{"compound": "Ba2AlSbO6", "space_group": "Fm-3m, cubic", "method": "DD-r2SCANH with spin-orbit coupling", "calculated energy gap [eV]": 4.6}
{"compound": "Mn2RhO6", "space_group": "C2/m, monoclinic", "method": "r2SCAN+U", "calculated energy gap [eV]": 0.0}
{"compound": "Cs2ThBi2", "space_group": "Ibam, orthorhombic", "method": "HSE06", "calculated energy gap [eV]": 1.1}
{"compound": "BaI2", "space_group": "Fm-3m, cubic", "method": "HSE06", "calculated energy gap [eV]": 4.5}
{"compound": "NaBeAs", "space_group": "P-6m2, hexagonal", "method": "HSEsol", "calculated energy gap [eV]": 1.0}
{"compound": "CaBi2Te4", "space_group": "R-3m, rhombohedral", "method": "HSE06 with spin-orbit coupling", "calculated energy gap [eV]": 0.1}
{"compound": "LiBH4", "space_group": "Cc", "method": "PBE", "calculated energy gap [eV]": 6.6}
{"compound": "NaTbO2", "space_group": "I41/amd", "method": "HSE06", "remark": "4f levels left out", "calculated energy gap [eV]": 5.5}
{"compound": "CsBa2LaS4", "space_group": "Cmmm, orthorhombic", "method": "HSE06", "calculated energy gap [eV]": 3.0}
{"compound": "cubic RbGeBr3", "method": "HSE06", "calculated energy gap [eV]": 0.7, "experiment": "RbGeBr3 (perovskite): band gap 2.74 eV"}
{"compound": "orthorhombic AgInS2", "method": "HSE06", "calculated energy gap [eV]": 1.7, "experiment": "band gap 1.94 eV (powder, diffuse reflectance)"}
{"compound": "AcSCl", "space_group": "Pnma", "system": "start: r²SCAN", "method": "GW (G0W0 from r2SCAN)", "calculated energy gap [eV]": 4.9}
{"compound": "krausite (KFe(SO4)2·H2O)", "method": "r2SCAN+rVV10", "calculated energy gap [eV]": 2.0}
{"compound": "CrBS3", "space_group": "R-3c, rhombohedral", "method": "r²SCAN", "calculated energy gap [eV]": 0.6}
{"compound": "AgAsSe2", "space_group": "P21/c, monoclinic", "method": "r²SCAN", "calculated energy gap [eV]": 0.2, "experiment": "AgAsSe2 (rocksalt (B1), Fm-3m): band gap 0.9 eV"}
{"compound": "CsInBr3", "space_group": "P21/c, monoclinic", "method": "HSE06", "calculated energy gap [eV]": 1.3}
{"compound": "Li5CuO4", "space_group": "C2/m", "method": "HSE06", "calculated energy gap [eV]": 1.5}
{"compound": "maricite NaNiPO4", "method": "r²SCAN", "calculated energy gap [eV]": 2.5}
{"compound": "GePN3", "space_group": "C2/c, monoclinic", "method": "r2SCAN+rVV10", "calculated energy gap [eV]": 1.5}
{"compound": "Na2TcO2", "space_group": "C2/m, monoclinic", "method": "r²SCAN", "calculated energy gap [eV]": 1.0}
{"compound": "NaNdTe2", "space_group": "R-3m", "method": "PBE", "remark": "4f levels left out", "calculated energy gap [eV]": 1.1}
{"compound": "Y4AsP2", "space_group": "P4/mmm", "method": "PBE", "calculated energy gap [eV]": 0.0}
{"compound": "YHfTaO6", "space_group": "P-1, triclinic", "method": "HSE06", "calculated energy gap [eV]": 4.8}
{"compound": "SrGaGeH", "space_group": "P3m1, trigonal", "method": "HSE06", "calculated energy gap [eV]": 1.0}